First-principles data

Compound	Space group	Theory	Energy of formation [eV/atom]	measured
Ge3Ti5	P63/mcm, #193	revTPSS	-0.82	formation enthalpy = -558 kJ/mol (give or take 0.052, by the third law with an estimated entropy, at 298 K, by Knudsen effusion mass spectrometry)
B3Ca4LaO10	Cm, #8	revPBE	-2.85	-
YbTe	Fm-3m	r2SCAN+D4	-1.84	-
AuI	P42/ncm, #138	optB88-vdW	-0.03	formation enthalpy = 0.2 kcal/mol (298 K)
LiMgO4V	Cmcm, #63	revPBE	-2.40	-
cubic CoO	Fm-3m, #225	rVV10	-0.78	formation enthalpy = -239.3 kJ/mol (cubic, 298 K)
Co3Lu	R-3m, #166	AM05	-0.20	-
Heusler Ru2TiSn	Fm-3m	PET-MAD (a learned potential that was trained on r2SCAN), at its own relaxed structure and not DFT's	-0.66	-